Calculations on 2H-SnS2 [P-3m1] with vdW-DF-cx yield a calculated bandgap energy of 0.89 eV. Experiment gives it a band gap of 2.17 eV.
Calculations on WMoS$_4$ [P-6m2, No. 187] (+1.5% biaxial strain in the (0001) plane) with HSEsol yield a calculated bandgap energy of 1.18 eV. Experiment gives unstrained WMoS4 (alloy, P63/mmc) a band gap of 1.4 eV (photoluminescence at ambient conditions).